Au2 La3 Si4 [C2/m] by LDA → computed electronic band gap 0.00 eV
Ta1 W1(311) slab [Fd3̄m], 3.9 Å film by r²SCAN → computed electronic band gap 0.00 eV
La2RhSn4 [Amm2], (110) surface, 4.8 Å film by HSE06 → computed electronic band gap 0.00 eV
TaOsSb, (110) film, about 13 Å thick (on the ordered crystal's own axes), with As for the outermost Sb by GGA-PBEsol → computed electronic band gap 0.00 eV
ScGaN2 [C2/m], (010) surface, 7.7 Å film by HSE06 (remark: doubtful: the cell's symmetry or starting geometry may have kept it from a lower structure) → computed electronic band gap 1.35 eV
ordered Mg₀.₄Cd₀.₆Te(112̄0) slab [R3m], 4.6 Å film by PBEsol+D3 → computed electronic band gap 2.55 eV [measured: Mg0.4Cd0.6Te (alloy, F-43m): band gap 2.35 eV (film, 5 K)]
C6 Mo1 Nb5 [P6̄2m] by GGA-PBEsol → computed electronic band gap 0.00 eV
O6 Rh2 Sr1(112̄0) slab [P3̄1m], 7.8 Å film by HSE06 (remark: doubtful: the cells may be in different spin or electronic states, so their differences needn't come from the stated change) → computed electronic band gap 0.54 eV
Fr2 Nb1 Rb1 Te4 [I4̄2m] by GGA-PBEsol → computed electronic band gap 1.19 eV
Ba2 Sn1 Te3 [C2/c] by HISS → computed electronic band gap 2.37 eV
NbSn [Cmcm] by HSE06 → computed electronic band gap 0.00 eV
Ag2 As1 Sb1 Se4 [P2/m] by v2-sregTM → computed electronic band gap 0.00 eV
γ′-TiCo₃(311) slab, 6.4 Å film by EV93 (remark: doubtful) → computed electronic band gap 0.00 eV
Ga2 Ni3 Sc1(101̄0) slab [P6₃/mmc], 10.5 Å film by HSE06 → computed electronic band gap 0.00 eV
Ta4AuSiC2 [P-6m2] by HSE06 → computed electronic band gap 0.00 eV
Ba1 Mn1 P1 [P4/nmm] by HSE03 → computed electronic band gap 0.00 eV